Calculated properties

ordered Cd0.5Zn0.5Se (R3m), (11-20)-oriented surface, 6.2 Å slab by HSE06@PBE → calculated energy gap 2.5 eV [observed: bulk Cd0.5Zn0.5Se (alloy, F-43m): band gap 2.1 eV (experimental value quoted from Adachi's 2009 compilation)]
2H-SiC (P63mc) by PET-OMat-S (machine-learned potential) → formation energy from the elements -0.3 eV atom⁻¹ [observed: SiC (F-43m): formation enthalpy -73.1 kJ/mol, or -0.379 eV per atom (give or take 0.033, at 298 K)]
ordered Hg0.5Zn0.5Se0.5Te0.5 (P3m1), Sb_Te, substituted fraction x = 1/9 by DFT-LDA (remark: doubtful) → net spin magnetization integrated over the cell 0.001 Bohr magnetons, largest local spin magnetic moment μ_spin 0.000 Bohr magnetons
ordered Ba0.5Sr0.5Pd2As2 (C2/m), neutral Vac_As (site 2 of 2), relative to the pure elements, supercell of 30 atoms by DFT (PBE) → defect formation enthalpy ΔH_f 1.4 eV